Task: estimate the MACE-MPA-0 (machine-learned potential) result for indium sulfide (space group Pbcn, orthorhombic).
Answer: volume per atom 22.1 Å³ per atom
Measurements on In2S3 (R-3c) find a volume of 21.83 Å³/atom (diffraction).

Task: estimate the DFT-r2SCAN result for YTaN2O (space group Pmc21, orthorhombic).
Answer: crystal density 8.270 g/cm3, average nearest-neighbor distance 2.030 angstrom, lattice parameter along the a axis 3.959 angstrom, cell parameter along the b axis 5.566 angstrom, unit-cell parameter c 5.720 angstrom and average distance from the Y site to its 6 nearest neighbors 2.448 angstrom

Q: What does DFT-HSE06 give for LiAg2SbS4 (space group I-4, tetragonal)?
A: The ΔH_f is -0.44 eV per atom.

Q: What does AK13 give for KInCl3 (space group R3, rhombohedral) (+1% biaxial strain in (0001), no Poisson relaxation)?
A: The orientationally averaged electronic relative permittivity ε_r,∞ is 2.673 and the long-wavelength refractive index n_∞ averaged over polarisation directions is 1.635.

Q: What does DFT-PBEsol give for La2ZnHfO6 (space group R-3, rhombohedral) (using the La2ZnPtO6 cell parameters)?
A: The orientationally averaged electronic relative permittivity ε_r,∞ is 5.155, the long-wavelength refractive index n_∞ averaged over polarisation directions is 2.270 and the signed birefringence (n_ε − n_ω) is -0.130.

Q: What does HISS+SOC give for SrAg5 (space group F-43m, cubic) (using the LaAg5 cell parameters)?
A: The calculated bandgap is 0.00 eV.

Q: What does DFT-r2SCAN give for Ca2Ti2SnSiO10 (space group C2, monoclinic) (+2.25% biaxial strain parallel to (010)) (remark: without LO-TO splitting)?
A: The highest-frequency Γ mode without LO–TO splitting is 916 1/cm.

Q: What does DFT-PBEsol give for cubic double perovskite Ba2ScTaO6?
A: The ν_VRH is 0.244, the polycrystalline longitudinal elastic wave velocity v_l is 6.425 km/s, the polycrystalline shear wave velocity is 3.736 km/s and the Debye temperature from elastic constants is 514.8 K.

Task: estimate the OFR2 result for TaRh7 (space group Fm-3m).
Answer: calculated bandgap 0.00 eV

Task: estimate the MACE-MPA-0 (machine-learned potential) result for CdHg2ZnTe2S2 (space group Cm, monoclinic).
Answer: modulus of rigidity (Hill average) 14.58 GPa, aggregate Young's modulus Y (VRH) 38.95 GPa, Γ-point frequency of the computational cell's topmost phonon branch 243.6 1/cm, E_mix (ref. CdHg2ZnTe4 and CdHg2ZnS4, both Cm) 48.52 meV per atom, ν_VRH 0.336 and polycrystalline longitudinal elastic wave velocity v_l 3.071 km/s

Q: What does DFT-PBEsol give for hexagonal sodium antimonide (space group P63/mmc, hexagonal) (remark: without LO-TO splitting)?
A: The highest-frequency Γ mode without LO–TO splitting is 204 1/cm.

Q: What does PET-MAD-S 1.6 (machine-learned potential) give for ScB3As4 (space group P-4m2, tetragonal) (remark: doubtful: the cell is unstable against strain in DFT)?
A: The second-order elastic constant C11 is 180.4 GPa, the second-order elastic constant C12 is 34.21 GPa, the second-order elastic constant C13 is 87.28 GPa, the second-order elastic constant C33 is 202.8 GPa and the second-order elastic constant C44 is -284.2 GPa.